First-principles data

SrAlZn2Ga intermetallic [Imm2] | WC | theoretical band gap: 0.00 eV
platinum telluride (Pt7Te) [Fm-3m] | vdW-DF3-opt1 | volume: 16.1 Å³ per atom
Cd2Hg2SeTe3 [P3m1] | HSE06 | theoretical band gap: 0.25 eV
LaC2 [Fmmm] | PBEsol | density of states within about 0.4 eV of the Fermi level: 0.338 states/eV per atom | highest zone-centre vibration of the computed cell: 1653 cm⁻¹
Rb7LiO4 [P-43m] | PBEsol | formation energy: -0.96 eV per atom
ZrW2SSe5 [Cm] | rVV10 (remark: doubtful) | density of states within about 0.2 eV of the Fermi level: 0.296 states/eV per atom
lithium ruthenium fluoride (LiRuF6) [P312] | SevenNet-l3i5+D3(BJ) (machine-learned potential) | bulk modulus: 32 GPa
barium zirconium lead oxide (Ba3Zr2PbO9) [P-3m1], -2.25% biaxial strain parallel to (0001), zero out-of-plane strain | PBEsol | static dielectric constant: 42.8
indium gallium aluminum oxide (In5GaAl2O12) [P1], +2% (100) biaxial strain | r²SCAN | lowest optical phonon at the zone centre (negative if imaginary): 105.4 cm⁻¹ | mean electronic relative permittivity: 4.011 | long-wavelength refractive index (mean over directions): 2.003
HP-Bi2O3 [P31c], +1.6% biaxial strain parallel to (10-10), zero out-of-plane strain | r²SCAN | mean distance to the nearest neighbour: 2.118 Å | shortest distance from Bi to its first shell of neighbours: 2.109 Å | longest distance from Bi to its first shell of neighbours: 2.452 Å
MoTlOCl4 [C2], +0.75% (100) biaxial strain | optB86b-vdW+U | magnetic moment: 0.14 μB per atom
Sr2NF [Fd-3m] | HSE06 (remark: doubtful) | hole mass (harmonic mean over directions): 5.207 m_e
SnSi5C6 [P31m] | r²SCAN | lowest optical phonon at the zone centre (negative if imaginary): 197.4 cm⁻¹ | mean lattice thermal conductivity at 300 K: 147.2 W/(m K) | lattice thermal conductivity across the c axis at 300 K: 144.1 W/(m K) | lattice thermal conductivity along the c axis at 300 K: 153.2 W/(m K) | mean lattice thermal conductivity at 300 K with a single isotope of each element: 166.8 W/(m K)
lead bismuth sulfide (PbBi2S4) [R-3m] | LDA | volume: 24.8 Å³ per atom; vs measured: PbBi2S4 (Pnma): volume 24.86 Å³/atom (diffraction)
Sn3O2I2 [C2/m] | rVV10 | volume: 27.7 Å³ per atom
MgCd2Zn2O5 [R3m] | HSE06 | formation energy: -1.51 eV per atom
zirconium aluminum nitride (Zr2AlN) [R3m] | MACE-MPA-0 (machine-learned potential) | formation energy: -1.07 eV per atom
ZrSnPtS6 [P3m1] | rVV10 | volume: 21.9 Å³ per atom
LaYNi2 intermetallic [Pm] | WC | density of states within about 0.4 eV of the Fermi level: 0.788 states/eV per atom
SrCaNBr [R-3m], lattice parameters set to SrCaNI values | HSE06 | mean distance to the nearest neighbour: 2.775 Å | mean distance from the Br site to its 6 nearest neighbours: 3.342 Å
TiCu2Al intermetallic [Fm-3m], +2% (110) biaxial strain | r²SCAN | lowest optical phonon at the zone centre (negative if imaginary): 124.5 cm⁻¹
Ba2YZrO6 [C2/m] | PBEsol (remark: without LO-TO splitting) | highest zone-center phonon: 711 cm⁻¹
Hg2CdSTe2 [Cm] | r²SCAN (remark: without LO-TO splitting) | highest zone-center phonon: 257 cm⁻¹
lead vanadium oxide (PbV2O6) [C2/m] | evGW0@r2SCAN | theoretical smallest direct gap: 4.295 eV; vs measured: PbV2O6 (Pnma): band gap 2.6 eV
CdZn3SeTe3 [Amm2], +1% (010) biaxial strain | Stillinger-Weber (force field) | volume: 28.6 Å³ per atom
Se [Cmcm] | rVV10 (remark: without LO-TO splitting) | highest zone-center phonon: 353 cm⁻¹; vs measured: Se (trigonal, P3121): highest zone-centre phonon 233 cm⁻¹ (vibrational spectroscopy)
As2Se3 [P-3m1] | rev-vdW-DF2 | volume: 24.1 Å³ per atom; vs measured: As2Se3 (P21/c): volume 25.62 Å³/atom (diffraction)
manganese rhodium boride (Mn2RhB2) [Cmmm] | HSE06 | magnetic moment: 1.57 μB per atom
MnAu5 intermetallic [Cmmm] | r2SCAN+rVV10 | formation energy: -0.15 eV per atom
Sn4As7N [R3] | HSEsol | theoretical band gap: 0.00 eV
Rb2Ca2SbBi [P4mm], -1.5% axial strain in the [100] direction | LDA | energy relative to the unstrained cell: 0.974 meV/atom | uniaxial stress, positive in tension: -0.502 GPa
tin germanide (SnGe) [P-3m1] | BEEF-vdW | theoretical band gap: 0.00 eV